Simulation summary

Q: What does r2SCAN meta-GGA give for substitutional Ti on the Ga site (Ti_Ga) in GaInAg2Te4 in I-4, tetragonal (substituted fraction x = 1/5)?
A: The unit-cell parameter a is 6.437 Å, the lattice constant c is 12.56 Å, the average distance from the dopant site to its 4 nearest neighbors is 2.689 Å and the relative change in volume per atom is 0.471 %.

Task: estimate the DFT (PBEsol) result for theta-aluminum(III) oxide.
Answer: unit-cell parameter a 11.85 Å, b 2.930 Å, lattice constant c 5.656 Å, ρ_calc 3.554 g/cm^3, mean nearest-neighbour (NN) spacing 1.799 Å and lattice angle β of the conventional cell 104.1 degrees
Experiment gives it a = 11.854, b = 2.904, c = 5.622 Å (neutron powder diffraction, on the paper's own axes) and a density of 3600 kg/m³ (θ, approximate value).

Q: What does DFT (PBE) give for Al substituting for Si (site 2 of 4) in MoSi2C3 in P3m1 (1 in 16)?
A: The unit-cell parameter a is 3.120 Å, the lattice constant c is 16.09 Å, the average distance from the dopant site to its 4 nearest neighbors is 2.003 Å and the relative change in volume per atom is 0.592 %.

Task: estimate the DFT (PBE) result for Fe substituting for Ga in GaBP2 in P-4m2 (1 in 8).
Answer: unit-cell parameter a 3.439 Å, lattice constant c 5.250 Å, average distance from the dopant site to its 4 nearest neighbors 2.193 Å and relative change in volume per atom -2.419 %

Q: What does DFT (PBEsol) give for CdMgF4 in Cmmm, orthorhombic (+1.5% (010) epitaxial strain, {110} in tetragonal indexing)?
A: The unit-cell parameter a is 6.919 Å, the b is 7.060 Å and the lattice constant c is 3.290 Å.

Q: What does DFT (PBE) give for TiVO4 in Cmmm?
A: The unit-cell parameter a is 6.517 Å, the b is 6.576 Å, the lattice constant c is 2.903 Å, the ρ_calc is 4.346 g/cm^3, the mean nearest-neighbour (NN) spacing is 1.935 Å and the minimum nearest-neighbour distance is 1.926 Å.

Q: What does DFT (PBEsol) give for substitutional N on the S site (N_S) in MnS (manganous sulfide) in R-3m, rhombohedral (substituted fraction x = 1/14)?
A: The unit-cell parameter a is 3.517 Å, the lattice constant c is 8.500 Å, the average distance from the dopant site to its 6 nearest neighbors is 2.035 Å and the relative change in volume per atom is -4.978 %.

Q: What does DFT (PBE) give for AlInO3 in C2/m, monoclinic?
A: The unit-cell parameter a is 13.03 Å, the b is 3.198 Å, the lattice constant c is 5.979 Å, the ρ_calc is 5.160 g/cm^3, the mean nearest-neighbour (NN) spacing is 1.860 Å and the lattice angle β of the conventional cell is 101.2 degrees.

Q: What does DFT (PBEsol) give for MoNbN2 in P-6m2, hexagonal?
A: The unit-cell parameter a is 2.892 Å, the lattice constant c is 5.669 Å, the ρ_calc is 8.767 g/cm^3, the mean nearest-neighbour (NN) spacing is 2.182 Å and the mean separation ⟨d⟩ between niobium and its 6 closest neighbors is 2.208 Å.

Task: estimate the DFT (PBEsol) result for GaRu2P in P21, monoclinic.
Answer: unit-cell parameter a 4.715 Å, b 4.766 Å, lattice constant c 4.804 Å, ρ_calc 9.343 g/cm^3, mean nearest-neighbour (NN) spacing 2.340 Å and lattice angle β of the conventional cell 94.37 degrees

Q: What does DFT-LDA give for Co2NbScSb2 in R3m, rhombohedral?
A: The unit-cell parameter a is 4.170 Å and the lattice constant c is 20.39 Å.

Q: What does DFT (PBE) give for H4MnO2Cl2 in C2/m, monoclinic?
A: The unit-cell parameter a is 8.097 Å, the b is 8.719 Å, the lattice constant c is 3.752 Å, the ρ_calc is 2.102 g/cm^3, the mean nearest-neighbour (NN) spacing is 1.390 Å and the lattice angle β of the conventional cell is 105.1 degrees.
Experimentally, it has a = 7.406, b = 8.803, c = 3.688 Å (298 K, X-ray powder diffraction, on the paper's own axes) and a density of 2.259 g/cm³ (298 K, X-ray diffraction).

Q: What does r2SCAN meta-GGA give for substitutional Cu on the Mg site (Cu_Mg) in MgO (magnesium monoxide) (substituted fraction x = 1/16)?
A: The unit-cell parameter a is 4.197 Å, the average distance from the dopant site to its 6 nearest neighbors is 2.125 Å and the relative change in volume per atom is 0.171 %.

Q: What does DFT (PBEsol) give for substitutional Br on the Te site (Br_Te) in PtTe in R-3m, rhombohedral (doped at 1 in 14, biaxially strained by +1% in the (0001) plane)?
A: The unit-cell parameter a is 4.002 Å, the lattice constant c is 19.58 Å, the average distance from the dopant site to its 3 nearest neighbors is 2.621 Å and the relative change in volume per atom is -0.207 %.

Q: What does DFT (PBE) give for Bi substituting for Si (site 2 of 3) in NbSiC2 in P3m1 (11.1% Bi)?
A: The unit-cell parameter a is 3.252 Å, the lattice constant c is 16.77 Å, the average distance from the dopant site to its 4 nearest neighbors is 2.357 Å and the relative change in volume per atom is 3.700 %.

Task: estimate the DFT (PBE) result for AlInSc2O6 in R3, rhombohedral.
Answer: unit-cell parameter a 5.285 Å and lattice constant c 14.16 Å

Task: estimate the DFT (PBEsol) result for substitutional W on the Nb site (W_Nb) (site 2 of 2) in Nb3Ba2KO9 in P-3m1, trigonal (x_W = 11.1%).
Answer: unit-cell parameter a 5.716 Å, lattice constant c 7.003 Å, average distance from the dopant site to its 6 nearest neighbors 1.990 Å and relative change in volume per atom -0.455 %

Q: What does r2SCAN meta-GGA give for Hg3Cd3STe5 in Cm, monoclinic?
A: The unit-cell parameter a is 16.95 Å, the b is 4.574 Å and the lattice constant c is 10.85 Å.

Q: What does DFT (PBE) give for MoNb in Cmmm, orthorhombic?
A: The unit-cell parameter a is 3.233 Å, the b is 4.603 Å, the lattice constant c is 4.526 Å, the ρ_calc is 9.311 g/cm^3, the mean nearest-neighbour (NN) spacing is 2.781 Å and the minimum nearest-neighbour distance is 2.781 Å.

Task: estimate the rev-vdW-DF2 result for TlI in Cmcm.
Answer: unit-cell parameter a 4.595 Å, b 12.94 Å, lattice constant c 5.244 Å, ρ_calc 7.059 g/cm^3, mean nearest-neighbour (NN) spacing 3.341 Å and mean interlayer distance 6.468 Å
When it is measured, a = 4.582, b = 12.92, c = 5.251 Å (diffraction, on the paper's own axes) and the density is 7.09 g/cm³ (yellow).

Task: estimate the DFT (PBEsol) result for Si4GeSn3 in R3m, rhombohedral.
Answer: unit-cell parameter a 4.164 Å and lattice constant c 40.83 Å

Q: What does PBE+D3(BJ) give for AlAsS2Se2 in P-4, tetragonal?
A: The unit-cell parameter a is 6.108 Å and the lattice constant c is 8.366 Å.

Task: estimate the r2SCAN meta-GGA result for Nb4Ta2AsP5 in Imm2, orthorhombic.
Answer: unit-cell parameter a 3.345 Å, b 3.355 Å and lattice constant c 34.55 Å

Task: estimate the DFT (PBE) result for a (001) film of PtGa (about 8 Å thick).
Answer: unit-cell parameter a 4.972 Å, b 4.972 Å, mean nearest-neighbour (NN) spacing 2.565 Å and distance between the outermost atomic planes 5.710 Å